Computed values

Crystal & Space group & System & Functional & Remark & Result & experiment \\
\hline
Ni$_{7}$Ge & P$\bar{6}$m2, #187 & - & HSE06 & doubtful & formation energy -0.18 eV per atom & - \\
In$_{2}$AlAs$_{2}$Sb & P$\bar{3}$m1, #164 & - & WC & - & density of states within about 0.2 eV of the Fermi level 0.473 states/eV per atom & - \\
In$_{3}$Ga$_{2}$P$_{5}$ & I$\bar{4}$m2, #119 & - & LDA & doubtful: it includes the strain energy of another functional's geometry & formation energy -0.26 eV per atom & - \\
Ag$_{2}$ZnGeSe$_{3}$Te & Ama2, #40 & - & PET-OMAD-S (machine-learned potential) & - & transverse speed of sound in a polycrystal 1.534 km/s; elastic Debye temperature 174.8 K & - \\
Sc2PdSb3 & P-4m2 & -0.75% biaxial strain in the (001) plane & optB88-vdW & - & density of states within about 0.2 eV of the Fermi level 0.613 states/eV per atom & - \\
Ga3AlBAs5 & R3m & - & PET-OMat-S (machine-learned potential) & - & formation energy -0.17 eV per atom & - \\
La$_{2}$Cu$_{2}$O$_{5}$ & Pbam, #55 & +1.2% biaxial strain in the (001) plane & MACE-MPA-0 (machine-learned potential) & - & volume 12.8 Å³ per atom & unstrained La2Cu2O5 (Pbam): volume 12.44 Å³/atom (10 K, diffraction) \\
Lu3Sc3P2As3Sb & Cm & - & HSE12s & - & computed band gap 0.00 eV & - \\
C$_{18}$H$_{8}$B$_{2}$N$_{4}$O$_{4}$ & P$\bar{1}$, #2 & at 2 GPa & rVV10 & - & volume 10.0 Å³ per atom & C18H8B2N4O4 (P-1) at ambient pressure: volume 11.64 Å³/atom (173 K, diffraction) \\
tin tetrafluoride & C2/c, #15 & at 4 GPa & HSE06+D3 & without LO-TO splitting & highest zone-center phonon 569 cm⁻¹ & - \\
Y2FeAu & P4/mmm & +1.5% biaxial strain in the (001) plane & WC & doubtful & magnetic moment 0.32 μB per atom & - \\
MnCoSi & P$\bar{6}$2m, #189 & - & r2SCAN & - & density of states within about 0.2 eV of the Fermi level 0.452 states/eV per atom; spin polarisation near the Fermi level -27.85 %; largest spin moment on one atom 3.179 μB & MnCoSi (Pnma): ordered moment 2.6 μB (for Mn, 4.2 K, neutron diffraction) \\